Calculated properties

At the hybrid DFT (HSE06) level, a (11-20)-oriented trigonal ordered Mg<sub>0.25</sub>Cd<sub>0.5</sub>Zn<sub>0.25</sub>Se surface in No. 156 (8.4-Å-thick slab) shows an electron affinity of 3.7 eV. At the DFT (PBEsol) level, a Ru substitutional on Al in cubic aluminium nitride in No. 216 (Ru doping level: 3.7%) shows a net spin moment of the cell of 1 μB and a largest spin moment on one atom of 0.356 μB. At the HSE12 level, a (001)-oriented film of Bi1 Br1 Mn1 Se2 (≈13-Å-thick layer) (remark: not the ground state) shows a net magnetic moment of 1.0 μB per atom. According to AM05, a (11-20)-oriented hexagonal Bi1 N2 Sn1 Ti4 surface in No. 187 (4.8-Å-thick slab) has a work function of 3.3 eV. According to DFT (r2SCAN), a neutral missing Al atom in tetragonal Al1 Cu2 Te4 Zn1 in No. 121 (relative to the pure elements, supercell of 32 atoms) has a formation energy of 2.9 eV. According to hybrid DFT (HSE06), Sr2Ir4InSb3 in P-4m2 has a density of states within about 0.4 eV of the Fermi level of 0.415 states/eV per atom. According to HSE12, a (010)-oriented monoclinic Ba2 O5 Y2 surface in No. 12 (4.3-Å-thick slab) has an ionization potential of 4.7 eV. According to DD-RSH-CAM, trigonal Cd5 S4 Se2 Zn1 in No. 156 has a computed widest gap near the Fermi level of 1.961 eV and a computed gap between filled and empty levels of 1.961 eV. According to optB88-vdW, tetragonal Ag1 F2 Li1 in No. 123 has a volume of 14 Å³ per atom. According to vdW-DF-cx, rhombohedral Hf2 Te3 in No. 148 has a density of states within about 0.2 eV of the Fermi level of 0.446 states/eV per atom. At the rev-vdW-DF2 level, a neutral missing Te atom (next to 3 Zr) in trigonal ordered Zr<sub>0.5</sub>Ti<sub>0.5</sub>SeTe in No. 156 (relative to the pure elements, supercell of 24 atoms) shows a formation energy of 2.7 eV. At the DFT (r2SCAN) level, rock salt aluminium arsenide in No. 225 shows a volume of 18 Å³ per atom. When AlAs (F-43m) is measured, the volume is 22.67 Å³/atom (diffraction). At the PET-MAD-S 1.6 (machine-learned potential) level, an In substitutional on Au in rhombohedral Au1 Rh3 Y2 in No. 166 (1-in-4 replacement) shows a substitution energy of 0.3 eV. At the hybrid DFT (HSE06) level, a (010)-oriented orthorhombic In1 Sn4 Sr1 surface in No. 71 (7.0-Å-thick slab) (remark: doubtful: it includes the strain energy of another functional's geometry) shows a surface energy of 0.6 J/m². According to DFT (r2SCAN), a neutral Ga vacancy (site 4 of 7) in Ga7N2P2As3 in P1 (28-atom cell) has a largest shift of a host atom of 0.981 Å. At the optB88-vdW level, a (10-11)-oriented rhombohedral Cu2 Ni3 surface in No. 166 (4.3-Å-thick slab) shows a net magnetic moment of 0.4 μB per atom.